{"compound": "monoclinic rubidium lithium zinc oxide (RbLiZnO2)", "space_group": "C2/c", "system": "start: r²SCAN", "method": "G₀W₀@r2SCAN", "least direct gap by G0W0 from r2SCAN [eV]": 4.99, "excess of the least direct gap over the band gap by G0W0 from r2SCAN [eV]": 0.00}
{"compound": "rhombohedral YBO3", "space_group": "R-3c", "method": "G₀W₀@r2SCAN", "least direct gap by G0W0 from r2SCAN [eV]": 8.36, "excess of the least direct gap over the band gap by G0W0 from r2SCAN [eV]": 0.30}
{"compound": "rhombohedral lead hafnium oxide (PbHfO3)", "space_group": "R3c", "system": "start: r²SCAN", "observed": "PbHfO3 (perovskite, Pbam): band gap 3.4 eV (optical measurement)", "method": "G₀W₀@r2SCAN", "least direct gap by G0W0 from r2SCAN [eV]": 4.49, "excess of the least direct gap over the band gap by G0W0 from r2SCAN [eV]": 0.00}
{"compound": "RbAlO2", "space_group": "I-42d", "method": "G₀W₀@r2SCAN", "least direct gap by G0W0 from r2SCAN [eV]": 7.08, "excess of the least direct gap over the band gap by G0W0 from r2SCAN [eV]": 0.00}
{"compound": "monoclinic potassium yttrium indium oxide (K2YInO4)", "space_group": "P2/m", "system": "start: r²SCAN", "method": "G₀W₀@r2SCAN", "least direct gap by G0W0 from r2SCAN [eV]": 4.91, "excess of the least direct gap over the band gap by G0W0 from r2SCAN [eV]": 0.20}
{"compound": "hexagonal barium beryllium aluminum oxide (Ba2Be4Al2O9)", "space_group": "P-62c", "method": "G₀W₀@r2SCAN", "least direct gap by G0W0 from r2SCAN [eV]": 6.62, "excess of the least direct gap over the band gap by G0W0 from r2SCAN [eV]": 0.00}
{"compound": "cubic rubidium magnesium chloride (RbMgCl3)", "space_group": "Pm-3m", "system": "start: r²SCAN", "method": "G₀W₀@r2SCAN", "least direct gap by G0W0 from r2SCAN [eV]": 8.29, "excess of the least direct gap over the band gap by G0W0 from r2SCAN [eV]": 0.39}
{"compound": "monoclinic calcium cadmium sulfide (Ca3CdS4)", "space_group": "C2/m", "method": "G₀W₀@r2SCAN", "least direct gap by G0W0 from r2SCAN [eV]": 4.32, "excess of the least direct gap over the band gap by G0W0 from r2SCAN [eV]": 0.02}
{"compound": "ScAlO3 perovskite", "method": "G₀W₀@r2SCAN", "least direct gap by G0W0 from r2SCAN [eV]": 7.82, "excess of the least direct gap over the band gap by G0W0 from r2SCAN [eV]": 0.15}
{"compound": "tetragonal lithium zinc chloride (Li2ZnCl4)", "space_group": "I-42m", "system": "start: r²SCAN", "method": "G₀W₀@r2SCAN", "least direct gap by G0W0 from r2SCAN [eV]": 8.21, "excess of the least direct gap over the band gap by G0W0 from r2SCAN [eV]": 0.00}
{"compound": "InAlO3", "space_group": "P63/mmc", "system": "start: r²SCAN", "method": "G₀W₀@r2SCAN", "least direct gap by G0W0 from r2SCAN [eV]": 5.17, "excess of the least direct gap over the band gap by G0W0 from r2SCAN [eV]": 0.42}
{"compound": "orthorhombic ScOF", "space_group": "Fddd", "method": "G₀W₀@r2SCAN", "least direct gap by G0W0 from r2SCAN [eV]": 7.81, "excess of the least direct gap over the band gap by G0W0 from r2SCAN [eV]": 0.03}
{"compound": "defect chalcopyrite CdAl2Se4", "observed": "band gap 3.07 eV (single crystal, 85 K, transmittance and reflectance)", "method": "G₀W₀@r2SCAN", "least direct gap by G0W0 from r2SCAN [eV]": 3.71, "excess of the least direct gap over the band gap by G0W0 from r2SCAN [eV]": 0.00}
{"compound": "rhombohedral LaAlO3", "space_group": "R-3c", "observed": "band gap 5.6 eV (perovskite)", "method": "G₀W₀@r2SCAN", "least direct gap by G0W0 from r2SCAN [eV]": 6.05, "excess of the least direct gap over the band gap by G0W0 from r2SCAN [eV]": 0.09}
{"compound": "orthorhombic Ca2YO2(PO4)", "space_group": "Cmc21", "method": "G₀W₀@r2SCAN", "least direct gap by G0W0 from r2SCAN [eV]": 6.51, "excess of the least direct gap over the band gap by G0W0 from r2SCAN [eV]": 0.04}
{"compound": "SrCa4O5", "space_group": "C2/m", "method": "G₀W₀@r2SCAN", "least direct gap by G0W0 from r2SCAN [eV]": 6.64, "excess of the least direct gap over the band gap by G0W0 from r2SCAN [eV]": 0.35}